rhombohedral ZrTa3O6 (space group R-3) by r²SCAN -> average electron effective mass 2.61 m₀
ScAgGa (space group P-6m2), +1.5% uniaxial strain along [1-100], other dimensions held by PET-MAD-S 1.6 (machine-learned potential) -> minimum optical phonon frequency ω_min at the Γ point (imaginary modes negative) 75.79 cm-1
cubic MgZnIn (space group F-43m) by r²SCAN -> mean atomic volume 21.6 Å3/atom
cubic MgYInCu (space group F-43m) by r²SCAN -> total EPC strength λ 0.415, electron mean free path (EMFP) at room temperature 8.239 nm
tetragonal TaRhNiMn (space group I-4m2) by optB88-vdW -> DOS within ~0.4 eV of EF 0.848 states/eV per atom, maximum local spin moment 2.258 μ_B
tetragonal Nb3CoMo4 (space group P4/mmm) by r2SCAN+rVV10 -> net magnetization 0.25 Bohr magnetons per atom
AgAlO2 (space group P63/mmc), +2% uniaxial strain along [0001] by r²SCAN -> mean strain normal to the load axis -0.290 %
tetragonal Mn2FeAl (space group P4/mmm) by LDA (VWN) -> net magnetization 1.28 Bohr magnetons per atom
rhombohedral Mg2RhIn3 (space group R-3m) by r²SCAN -> DOS within ~0.4 eV of EF 0.353 states/eV per atom, highest phonon frequency at q = 0 for the cell used in the calculation 252.9 cm-1
α-Ti by HSE12s+SOC -> mean atomic volume 17.2 Å3/atom; vs experiment: volume 17.66 Å³/atom (diffraction)
monoclinic GaAl5P5As (space group Cm) by GGA-PBEsol -> enthalpy of formation -0.52 eV per atom
CdSb-type ZnAs, -1.6% [010] uniaxial strain by HSE12s -> calculated minimum vertical band gap 1.437 eV
rhombohedral LaAlO3, -1.6% [0001] uniaxial strain by HISS -> calculated energy gap 6.09 eV; vs experiment: unstrained LaAlO3 (perovskite, R-3c): band gap 5.6 eV
orthorhombic Zn5S4Te (space group Imm2) by DFT-LDA -> hole eff. mass (directional harmonic avg.) 0.415 m₀
orthorhombic Cs2AgCuTe2 (space group Amm2) by GGA-PBEsol -> lattice parameter along the a axis 11.18 Å, lattice parameter b 4.620 Å, lattice constant c 7.988 Å, theoretical density 5.574 g/cm³, average nearest-neighbor distance 3.058 Å, mean separation ⟨d⟩ between copper and its 3 closest neighbors 2.665 Å
wurtzite ZnTe (space group P63mc), +2.4% biaxial strain in the (0001) plane, other dimensions held by PET-OMat-S (machine-learned potential) -> strain energy per atom 10.52 meV atom⁻¹, avg. in-plane stress (+ = tension) 2.280 GPa
Ag2Cu3 (space group C2/m) by SG4 -> DOS within ~0.2 eV of EF 0.287 states/eV per atom
trigonal TiSn3S3Se5 (space group P3m1), uniaxial [1-100] strain of +1.6%, laterally clamped by optB88-vdW (remark: doubtful: the cells may differ in a second way, such as a distortion that only some of them made, so their differences needn't come from the stated change) -> calculated energy gap 0.30 eV
Zr4InGa (space group C2/m) by AM05 (remark: doubtful: it includes the strain energy of another functional's geometry) -> enthalpy of formation -0.33 eV per atom
rhombohedral Rb3WO3F3 (space group R3), lattice fixed to that of K3WO3F3 by GGA-PBEsol -> static dielectric constant ε0 6.7
trigonal Ta4Nb5 (space group P-3m1) by GGA-PBEsol -> enthalpy of formation -0.01 eV per atom
cubic CH4 (space group I-43m), at 2 GPa by HSE06+D3 -> calculated energy gap 9.88 eV
trigonal SrRu2O6 (space group P-31m), biaxially strained by -1.5% in the (0001) plane by DFT-LDA -> mean atomic volume 12.9 Å3/atom
rhombohedral BeCdZn2O4 (space group R3m) by SevenNet-0 (machine-learned potential) (remark: without LO-TO splitting) -> highest phonon wavenumber at q = 0 (without LO–TO splitting) 905 cm-1